Computed values

DFT (r2SCAN) predicts that tetragonal Ir2RuV3 in #123 has an electric field gradient V_zz at Ir of 9.79 ×10²¹ V/m² and an electric field gradient asymmetry η at the iridium nucleus of 0.00.

r2SCAN with hybrid band edges gives Ti0.8Ga0.2O1.9 in contact with 4H-SiC (remark: a learned potential made the glass; this method failed a lab check: barrier for electrons) a conduction band offset (Ti0.8Ga0.2O1.9 relative to 4H-SiC) of -0.273 eV.

DFT (r2SCAN) gives the point defect V_Fe^× in Cu2Sb-type AsFeMn (under iron-rich conditions) a formation energy of the unrelaxed defect of 0.24 eV.

r2SCAN+rVV10 with HSE06 band edges predicts that the point defect La_Ba in tetragonal Ba4Bi2O in #107 (Wyckoff position 4b at (0, 0.5, 0.16), most favourable chemical potential limit for the defect) (remark: further charges may be stable) has an energy of defect formation with the Fermi level at the gap centre of -0.03 eV.

r2SCAN+rVV10 gives a film of orthorhombic lanthanum indate (100) on monoclinic bismuth scandate (010) a potential step due to the interface dipole of 0.28 eV.

DFT (r2SCAN) gives the 193Ir Mössbauer spectrum of Ca3IrN3 in P63/m an Ir quadrupole splitting of -1.18 mm/s, an electric field gradient V_zz at Ir of -7.67 ×10²¹ V/m² and an electric field gradient asymmetry η at the iridium nucleus of 0.00.

r2SCAN+SOC gives tetragonal Cu5NiPd4 in #123 a magnetocrystalline anisotropy K of -0.21 MJ/m³ and an E_MAE of -0.17 meV per magnetic atom.

r2SCAN+SOC gives monoclinic B2Mg3MnO8 in #12 a m_orb(Mn) for M ∥ [−0.47 0 1] of -0.014 Bohr magnetons and a m_orb(Mn) for M ∥ [0.21 0 1] of -0.012 Bohr magnetons.

r2SCAN shifted to the HSE06 gap gives CaCuN in Cmcm a direct-transition absorption coefficient α(589 nm) of 13 per μm.

r2SCAN with HSE06 band edges gives the point defect Nb_Hf in trigonal Cs2HfF6 (caesium hexafluorohafnate) in #164 a (+/0) donor level above the valence band of 5.81 eV, a donor ionization energy (+/0) of 3.77 eV, an acceptor ionization energy (0/−) of 7.78 eV, a (0/−) acceptor level below the conduction band of 1.80 eV, a (−/2−) double acceptor level above the valence band of 9.21 eV and a (−/2−) double acceptor level below the conduction band of 0.36 eV.

r2SCAN with HSE06 band edges predicts that the point defect Mg_Y in double perovskite Ba2O6SbY in #225 (at the chemical potential limit most favorable to the defect) has a ΔE_f(q = +2) with the Fermi energy at the VBM of -0.43 eV.

r2SCAN+SOC predicts that orthorhombic CrMoV2 in #44 has an orbital magnetic moment of chromium with spins along the a axis of -0.007 Bohr magnetons and an orbital moment of Cr for c-axis magnetisation of -0.006 Bohr magnetons.

DFT (r2SCAN) predicts that Mg2InTaO6 in R3 has an rms vibrational amplitude of magnesium along a single axis at T = 0 K of 0.049 Å, an rms vibrational amplitude of indium along a single axis at T = 0 K of 0.032 Å, an rms vibrational amplitude of tantalum along a single axis at T = 0 K of 0.027 Å and an rms vibrational amplitude of oxygen along a single axis at T = 0 K of 0.053 Å.

DFT (r2SCAN) gives tetragonal FePdTa2 in #123 a Curie-Weiss temperature θ_CW of 242 K.

r2SCAN+U predicts that tetragonal As2EuRu2 in #139 has a T_C of 22 K, a mean-field ordering temperature of 24 K, a Curie-Weiss temperature θ_CW of 24 K, a spin-wave bandwidth of 2.3 meV, a magnon stiffness of 16 meV Å² and an exchange stiffness of 0.48 pJ/m. In experiments on it, the Curie temperature is 17.3 K (for Eu, of the Eu moments, by magnetisation measurements).

DFT (r2SCAN) predicts that orthorhombic Al5Au2Y in #71 has an electric field gradient V_zz at Au of -4.52 ×10²¹ V/m², an electric field gradient asymmetry η at the gold nucleus of 0.50, a modulus of the gold nuclear quadrupole coupling e²Qq/h of 59.8 MHz and a maximum gold nuclear quadrupole resonance (NQR) frequency of 31.2 MHz.

r2SCAN with HSE06 band edges gives interstitial O in beta-Y2Si2O7 in C2/m (remark: further charges may be stable) a (2+/0) transition level above the valence band of 1.55 eV, a (2+/0) transition level below the conduction band of 5.04 eV, a (0/2−) transition level above the valence band of 2.68 eV and a (0/2−) transition level below the conduction band of 3.92 eV.

r2SCAN with HSE06 band edges gives Li on Mg's site in Mg3HgO4 in Cmmm (site 4f at 0.25 0.25 0.5, in equilibrium with the phases into which the crystal would decompose) a ΔE_f(q = 0) with the Fermi energy at the VBM of 0.28 eV.

DFT (r2SCAN) predicts that tetragonal AlV2W in #123 has an energy above hull (E_hull) of 59 meV atom⁻¹.

r2SCAN+SOC gives V5Mn4Ru in P4/mmm an E_MAE of 0.0099 meV per magnetic atom.

r2SCAN with HSE06 band edges gives La on Ba's site in BaPd(SO4)2 in C2/m (in the growth that favours it most) (remark: further charges may be stable) an energy of defect formation with the Fermi level at the gap centre of 0.84 eV.

DFT (r2SCAN) gives the 193Ir Mössbauer parameters of tetragonal In2IrNi in #123 an Ir quadrupole splitting of 0.87 mm/s, an electric field gradient V_zz at Ir of 5.61 ×10²¹ V/m² and an electric field gradient asymmetry η at the iridium nucleus of 0.00.

r2SCAN+SOC predicts that tetragonal Cr3RhV4 in #123 has an orbital moment of Rh for c-axis magnetisation of 0.019 Bohr magnetons and an orbital magnetic moment of rhodium with spins along the a axis of 0.020 Bohr magnetons.

DFT (r2SCAN) predicts that tetragonal Al2CoNi in #123 has a real part of the dielectric function at 633 nm of -0.54.

DFT (r2SCAN) gives Sc3Co in Cmcm a Sc 3d partial density of states at the Fermi level per eV per Sc atom of 0.67 and a Co 3d partial density of states at the Fermi level per eV per Co atom of 0.23.

r2SCAN+SOC gives holes in rhombohedral SSb2Se2 in #166 (remark: The undoped crystal's own electrons and holes change the coefficient by 10 μV/K or more up to 10¹⁸ per cm³ at 300 K, up to 10¹⁹ at 600 K and up to 10²⁰ at 900 K, and the second set's often at heavier doping and lower temperature too. Those values hang on the gap, and on giving electrons and holes the same relaxation time. r2SCAN usually makes a gap too narrow. HSE06 gives these bands a gap of 0.18 eV) an absolute Seebeck coefficient S(T = 600 K) at doping level N = 1e+18 cm⁻³ of 47 μV/K.

r2SCAN+SOC predicts that trigonal Br6MnTh in #162 has a m_orb(Mn) for M ∥ [0.04 0.04 1] of 0.014 Bohr magnetons and a m_orb(Mn) for M ∥ [1 1 −0.04] of 0.015 Bohr magnetons.

DFT (r2SCAN) gives the 197Au Mössbauer spectrum of Hf2CuAuGa2 in P3m1 an Au quadrupole splitting of 0.19 mm/s, an electric field gradient V_zz at Au of 1.83 ×10²¹ V/m² and an electric field gradient asymmetry η at the gold nucleus of 0.00.

DFT (r2SCAN) predicts that tetragonal AuCuGa2Se4 in #121 has an electric field gradient V_zz at Au of -4.60 ×10²¹ V/m² and an electric field gradient asymmetry η at the gold nucleus of 0.00.

DFT (r2SCAN) predicts that the 197Au Mössbauer parameters of rhombohedral Al7Au3Dy in #167 has an Au quadrupole splitting of -0.72 mm/s, an electric field gradient V_zz at Au of -6.04 ×10²¹ V/m² and an electric field gradient asymmetry η at the gold nucleus of 0.86.

r2SCAN+SOC predicts that orthorhombic B4Fe2Mg in #71 has an orbital moment μ_L of Fe for b-axis magnetisation of 0.047 Bohr magnetons and an orbital magnetic moment of iron with spins along the a axis of 0.037 Bohr magnetons.

DFT (r2SCAN) gives rhombohedral Mg2Sr3 in #167 a ρλ along the worst axis of 38.6 ×10⁻¹⁶ Ω m².